First-principles data

We ran HSE on CdPb5Se3Te3 [Pmm2, no. 25] and found that its computed largest energy gap near the Fermi level is 0.852 eV and its computed ε(lowest unoccupied) − ε(highest occupied) is 0.852 eV.
We ran HSE on Ga replacing Hg (site 2 of 3) in Zn3Hg3Se2Te4 [Pmm2, no. 25] (substitution level 1/6) and found that its computed largest energy gap near the Fermi level is 0.444 eV and its computed ε(lowest unoccupied) − ε(highest occupied) is 0.000 eV.
We ran GW (G0W0@r2SCAN) on InK4Br5 [I4/m, no. 87] and found that its computed largest energy gap near the Fermi level is 4.920 eV and its computed ε(lowest unoccupied) − ε(highest occupied) is 4.920 eV.
When MnRbO2 [P-1, no. 2] is calculated with HSE (remark: not the ground state), the computed largest energy gap near the Fermi level is 2.980 eV, the computed ε(lowest unoccupied) − ε(highest occupied) is 2.980 eV and the highest spin magnetic moment among all atomic sites is 3.424 μ_B.
When a neutral H interstitial in KRbI2O6 [Pm, no. 6] (30-atom supercell) is calculated with HSE, the computed largest energy gap near the Fermi level is 4.127 eV, the computed ε(lowest unoccupied) − ε(highest occupied) is 4.127 eV and the net μ_spin per cell is 1 μ_B.
We ran GGA-PBEsol on Cl replacing S (site 1 of 2) in cadmium(II) sulfide [Pmmn, no. 59] (substitution level 1/12) and found that its computed largest energy gap near the Fermi level is 0.954 eV and its computed ε(lowest unoccupied) − ε(highest occupied) is 0.000 eV. In the lab, undoped CdS (P63mc) shows a band gap of 2.5 eV (298 K).
We ran M05 on a neutral S-site vacancy (site 4 of 4) in HgCdSSe [Cm, no. 8] (32-atom supercell) and found that its computed largest energy gap near the Fermi level is 2.496 eV and its computed ε(lowest unoccupied) − ε(highest occupied) is 2.496 eV.
We ran HLE17 on As substituting for N (site 3 of 3) in Mg2GaPN4 [Pmn21] (1 in 16) and found that its computed largest energy gap near the Fermi level is 2.619 eV and its computed ε(lowest unoccupied) − ε(highest occupied) is 2.619 eV.
We ran HSEsol+SOC on Ga3AlP3Sb [Pmm2] and found that its computed largest energy gap near the Fermi level is 1.218 eV and its computed ε(lowest unoccupied) − ε(highest occupied) is 1.218 eV.
When Al5GaAs3Sb3 [Pm, no. 6] is calculated with DD-r2SCANH, the computed largest energy gap near the Fermi level is 1.560 eV and the computed ε(lowest unoccupied) − ε(highest occupied) is 1.560 eV.
When Cd6S4SeTe [R3, no. 146] is calculated with GW (G0W0@PBEsol), the computed largest energy gap near the Fermi level is 1.428 eV and the computed ε(lowest unoccupied) − ε(highest occupied) is 1.428 eV.
We ran HSE on CuGa5Te8 [P-42m] and found that its computed largest energy gap near the Fermi level is 1.023 eV and its computed ε(lowest unoccupied) − ε(highest occupied) is 1.023 eV.
We ran GW (G0W0@HSE06) on a neutral B-site vacancy (site 1 of 2) in YBa2B2O6Cl [P21/m, no. 11] (48-atom supercell) (remark: doubtful) and found that its computed largest energy gap near the Fermi level is 3.621 eV.
We ran HSE on α-SrSiO3 [C2/c] and found that its computed largest energy gap near the Fermi level is 6.403 eV and its computed ε(lowest unoccupied) − ε(highest occupied) is 6.403 eV.
When Ag substituting for Cu (site 2 of 3) in ScCu2InO4 [C2/m] (1 in 8) is calculated with HISS, the computed largest energy gap near the Fermi level is 3.292 eV and the computed ε(lowest unoccupied) − ε(highest occupied) is 3.292 eV.
When Gd substituting for La in fergusonite LaNbO4 [C2/c] (1 in 4) is calculated with GGA-PBEsol, the computed largest energy gap near the Fermi level is 3.393 eV and the computed ε(lowest unoccupied) − ε(highest occupied) is 3.393 eV. Experimentally, undoped LaNbO4 (monoclinic fergusonite, C2/c) has a band gap of 4.35 eV (powder, UV-vis diffuse reflectance).
We ran HSE on Br replacing I (site 2 of 2) in a sheet of Bi2SSeI2 (substitution level 1/12) and found that its computed largest energy gap near the Fermi level is 2.225 eV and its computed ε(lowest unoccupied) − ε(highest occupied) is 2.225 eV.
We ran HSE on B4 magnesium selenide and found that its computed largest energy gap near the Fermi level is 3.640 eV and its computed ε(lowest unoccupied) − ε(highest occupied) is 3.640 eV. Experiment gives MgSe (zinc blende, F-43m) a band gap of 4.05 eV (300 K).
We ran HSE on P replacing N (next to 5 Al and 1 Ga) in Al2GaN3 [P4/nmm, no. 129] (substitution level 1/24) and found that its computed largest energy gap near the Fermi level is 2.448 eV and its computed ε(lowest unoccupied) − ε(highest occupied) is 2.448 eV. As measured, Al2GaN3 (alloy, P63mc) has a band gap of 4.87 eV (film, optical transmittance and reflectance).
We ran DD-RSH-CAM on a neutral Al-site vacancy in Na2H4AlO4Cl [P4/nmm, no. 129] (48-atom supercell) (remark: doubtful) and found that its computed largest energy gap near the Fermi level is 7.129 eV.
When a neutral Te antisite on the Co site in CoGeTe [Pbca, no. 61] (24-atom supercell) is calculated with HSE (remark: doubtful: a missing or small moment may come from starting with too little spin, or none), the computed largest energy gap near the Fermi level is 0.255 eV, the computed ε(lowest unoccupied) − ε(highest occupied) is 0.000 eV, the net μ_spin per cell is 0.000 μ_B and the highest spin magnetic moment among all atomic sites is 0.001 μ_B. Measurements on undoped CoGeTe (orthorhombic, Pbca) find a band gap of 0.6 eV (approximate).
We ran HSE on MgZnO2 [Cmmm] and found that its computed largest energy gap near the Fermi level is 3.691 eV and its computed ε(lowest unoccupied) − ε(highest occupied) is 3.691 eV. Experimentally, Mg0.5Zn0.5O (alloy) has a band gap of 4.5 eV (film).
When P replacing O in scandium oxide fluoride [P41212, no. 92] (substitution level 1/16) is calculated with DFT-LDA (remark: doubtful), the computed largest energy gap near the Fermi level is 1.553 eV.
When WBa2O5 [Pnma, no. 62] is calculated with TPSSh, the computed largest energy gap near the Fermi level is 3.865 eV and the computed ε(lowest unoccupied) − ε(highest occupied) is 3.865 eV. When WBa2O5 (Pnma) is measured, the band gap is 3.9 eV (powder, UV-vis diffuse reflectance).